TiVO₄ (P-42₁m) (-1.5% strain applied along the [110] axis) was studied in PBEsol, where its net magnetic moment μ equals 0.17 μ_B/atom.
Within PET-OMat-S (machine-learned potential), PtRu₂Ni (P-6m2) is found to have a bulk elastic modulus of 263 GPa.
Within PET-OMat-S (machine-learned potential), TiCuW2 (R3m) is found to have a ΔH_f of 0.32 eV/atom.
BaCo₂CN (Fmmm) was studied in PBEsol, where its ΔH_f equals -0.17 eV/atom.
Within rSCAN, HfNbRu₂Mo₄ (P4/mmm) is found to have an electronic density of states near the Fermi level (within about 0.2 eV) of 1.029 states/eV per atom.
Within SCAN, rock-salt lanthanum monotelluride is found to have an average volume per atom of 34.0 Å³/atom. In the lab, LaTe (Fm-3m) shows a volume of 33.32 Å³/atom (diffraction).
alpha-bismuth ferrite was studied in PBEsol (remark: doubtful), where its average electron effective mass equals 3.49 m₀.
Within WC, Co₂PtAl₄ (Cm) (lattice fixed to that of Co₂NiAl₄) is found to have an electronic density of states near the Fermi level (within about 0.2 eV) of 0.542 states/eV per atom, a spin polarization around the Fermi energy of -17.73 % and a max. atomic spin moment m_s of 0.424 μ_B.
GaLuO₃ (Imm2) was studied in MACE-MPA-0 (machine-learned potential), where its ΔH_f equals -2.82 eV/atom.
Within WC, an atomically thin sheet of Zr₂SSe₂Te (isotropic in-plane strain of +2%) is found to have an energy difference ΔE with respect to the unstrained lattice of 6.861 meV per atom and a mean in-plane 2D stress (positive = tensile) of 1.411 N/m.
Co₄GeTi (P-6m2) (20 GPa) was studied in PBE, where its electronic density of states near the Fermi level (within about 0.2 eV) equals 0.923 states/eV per atom.
Hf₃TiO₈ (I-42m) (16 GPa) was studied in HSE06, where its calculated VBM–CBM gap equals 5.12 eV.
Within RPBE, ScGaAl2O6 (Cm) (remark: doubtful: it includes the strain energy of another functional's geometry) is found to have a ΔH_f of -2.61 eV/atom.
Within RPBE, hcp Co (P63/mmc) is found to have a net magnetic moment μ of 1.63 μ_B/atom. Experimentally, it has a saturation moment per atom of 1.7 μB (bulk).
Within PET-OMAD-S (machine-learned potential), half-Heusler NbCoSb (F-43m) (remark: without LO-TO splitting) is found to have a highest phonon wavenumber at q = 0 (without LO–TO splitting) of 223 cm-1.
CdZnSSe (Pmm2) was studied in PBE, where its min. optical phonon freq. at Γ (imag. as negative) equals 60.22 cm-1.
B1 rubidium bromide (1 GPa) was studied in r²SCAN, where its a-axis length equals 6.788 angstrom, its mass density equals 3.512 g/cc, its average nearest-neighbor distance ⟨d_NN⟩ equals 3.394 angstrom, its shortest Br–neighbor distance in the first coordination shell equals 3.394 angstrom, its longest Br bond length in the first coordination shell equals 3.394 angstrom and its change in cell volume equals -5.884 %. In experiments on RbBr (Fm-3m) at ambient pressure, a = 6.86 Å and the density is 3.351 g/cm³ (single crystal, 298 K).
Within PET-OMAD-S (machine-learned potential), In₅P₄As (Cm) (remark: without LO-TO splitting) is found to have a highest phonon wavenumber at q = 0 (without LO–TO splitting) of 332 cm-1.
Within PBE, GaB₃As₄ (R3m) is found to have a mass density of 5.183 g/cc, an average nearest-neighbor distance ⟨d_NN⟩ of 2.122 angstrom, an a-axis length of 3.548 angstrom, a cell length c of 35.42 angstrom and an average distance from the B site to its 4 nearest neighbors of 2.137 angstrom.
PbGa₉ (C2) was studied in PBEsol, where its D(E_F) equals 0.304 states/eV per atom.
wurtzite silicon carbide was studied in PET-OMat-S (machine-learned potential) (remark: without LO-TO splitting), where its highest phonon wavenumber at q = 0 (without LO–TO splitting) equals 806 cm-1. Experimentally, SiC (3-layer polytype, F-43m) has a highest zone-centre phonon of 795 cm⁻¹ (Raman).
Within HSE06@PBE, an atomically thin sheet of InGaTe₂ is found to have a conduction band minimum below the vacuum level of 3.97 eV.
TaNbAs2 (Imm2) (-0.5% biaxial strain in the (001) plane) was studied in optB88-vdW, where its energy difference ΔE with respect to the unstrained lattice equals 0.821 meV per atom and its mean biaxial stress (tension positive) equals -1.513 GPa.
La₅Pb₃Br (P6₃/mcm) was studied in PBE+D3(BJ) (remark: doubtful: it includes the strain energy of another functional's geometry), where its ΔH_f equals -0.93 eV/atom.